Compound  Space group  Case  experiment  Functional  Calculated band-gap energy [eV]
Cs3TlPb4Br12  Pm  -  -  PBE0@PBE  4.37
WMoTe3Se  -  freestanding sheet  -  HSE06@PBE  1.71
Ruddlesden-Popper Ba2PbO4  I4/mmm  -  band gap = 1.7 eV (tetragonal, powder)  HSE06@PBE  2.35
NaAlGe  P4/nmm  (100) surface, 8.3 Å film  -  DFT (PBE)  0.00